First-principles data

In the lab, C36H32O4 (P-1) shows a = 8.496, b = 9.22, c = 10.151 Å (single crystal, 293 K, single-crystal X-ray diffraction, on the paper's own axes). C₃₆H₃₂O₄ (P1̄) was studied in rVV10, where its lattice parameter a equals 8.263 angstrom, its b equals 9.008 angstrom, its lattice parameter c equals 10.04 angstrom, its density ρ equals 1.339 g/cm3, its average nearest-neighbor distance ⟨d_NN⟩ equals 1.154 angstrom and its minimum first-shell coordination distance d_min of H equals 1.088 angstrom.
Within r2SCAN, SrCuSn (P6₃/mmc) is found to have a lattice parameter a of 4.428 angstrom, a lattice parameter c of 9.626 angstrom, a density ρ of 5.482 g/cm3 and an average nearest-neighbor distance ⟨d_NN⟩ of 2.875 angstrom.
When unstrained TaSe2 (3R, R-3m) is measured, a = 3.428, c = 19.1 Å (phase reported at Ta excess x 0.03-0.25). When unstrained TaSe2 (CdCl2 type, R-3m) is measured, the density is 8.593 g/cm³ (powder, X-ray density). tantalum(IV) selenide (R3̄m) (-0.8% biaxial strain in the (0001) plane) was studied in r2SCAN+D3(BJ), where its lattice parameter a equals 3.454 angstrom, its lattice parameter c equals 19.28 angstrom, its density ρ equals 8.474 g/cm3, its average nearest-neighbor distance ⟨d_NN⟩ equals 2.587 angstrom, its minimum first-shell coordination distance d_min of Se equals 2.587 angstrom and its longest center-to-vertex distance in the Se coordination polyhedron equals 2.587 angstrom.
W₆CoPtNi₄ (Amm2) (-4.5% biaxial strain in the (100) plane) was studied in r2SCAN, where its lattice parameter a equals 2.755 angstrom, its b equals 5.064 angstrom, its lattice parameter c equals 21.85 angstrom, its density ρ equals 17.35 g/cm3, its average nearest-neighbor distance ⟨d_NN⟩ equals 2.517 angstrom and its minimum first-shell coordination distance d_min of Pt equals 2.532 angstrom.
Within r2SCAN, GeSn₈C (R3m) (at 0.5 GPa) is found to have a lattice parameter a of 4.363 angstrom, a lattice parameter c of 54.34 angstrom, a density ρ of 5.752 g/cm3, an average nearest-neighbor distance ⟨d_NN⟩ of 2.594 angstrom, a minimum first-shell coordination distance d_min of C of 2.189 angstrom and a longest center-to-vertex distance in the C coordination polyhedron of 2.189 angstrom.
Within PBEsol, MnPt₇ (Cmmm) (-0.75% biaxial strain in the (001) plane) is found to have a lattice parameter a of 5.438 angstrom, a b of 11.00 angstrom, a lattice parameter c of 3.931 angstrom, a density ρ of 20.07 g/cm3, an average nearest-neighbor distance ⟨d_NN⟩ of 2.695 angstrom and a minimum first-shell coordination distance d_min of Pt of 2.674 angstrom.
Within HSE06, Cs₃RbOI₂ (Immm) is found to have a lattice parameter a of 5.735 angstrom, a b of 5.906 angstrom, a lattice parameter c of 19.16 angstrom, a density ρ of 3.859 g/cm3, an average nearest-neighbor distance ⟨d_NN⟩ of 3.148 angstrom and a minimum first-shell coordination distance d_min of Rb of 2.867 angstrom.
Experiment gives BaMnCO3F2 (P63/m) a = 4.912, c = 9.919 Å (diffraction). BaMnCO₃F₂ (P6₃/m) (spins alternating (0001) planes) was studied in r2SCAN, where its lattice parameter a equals 4.915 angstrom, its lattice parameter c equals 9.830 angstrom, its density ρ equals 4.687 g/cm3 and its average nearest-neighbor distance ⟨d_NN⟩ equals 1.765 angstrom.
Within r2SCAN, Nb5Pb (Cmmm) (+1% biaxial strain in the (010) plane) is found to have a lattice parameter a of 4.724 angstrom, a b of 13.70 angstrom, a lattice parameter c of 3.533 angstrom, a density ρ of 9.755 g/cm3, an average nearest-neighbor distance ⟨d_NN⟩ of 2.842 angstrom and a minimum first-shell coordination distance d_min of Pb of 2.950 angstrom.
In₂GaAlN₄ (Amm2) (+0.5% uniaxial strain along [100]) was studied in HSE06, where its lattice parameter a equals 3.330 angstrom, its b equals 6.631 angstrom, its lattice parameter c equals 9.452 angstrom, its density ρ equals 6.084 g/cm3, its average nearest-neighbor distance ⟨d_NN⟩ equals 1.984 angstrom and its minimum first-shell coordination distance d_min of Ga equals 1.963 angstrom.
When Ba6Ni5O15 (R32) is measured, a = 9.889, c = 12.867 Å. Within r2SCAN, Ba₆Ni₅O₁₅ (R32) is found to have a lattice parameter a of 9.931 angstrom, a lattice parameter c of 12.72 angstrom, a density ρ of 6.222 g/cm3 and an average nearest-neighbor distance ⟨d_NN⟩ of 2.033 angstrom.
Within r2SCAN+rVV10, ZrTiSe₃Te (Cm) (at 3 GPa) is found to have a lattice parameter a of 13.61 angstrom, a b of 3.668 angstrom, a lattice parameter c of 6.368 angstrom, a density ρ of 5.930 g/cm3, an average nearest-neighbor distance ⟨d_NN⟩ of 2.605 angstrom and a minimum first-shell coordination distance d_min of Se of 2.541 angstrom.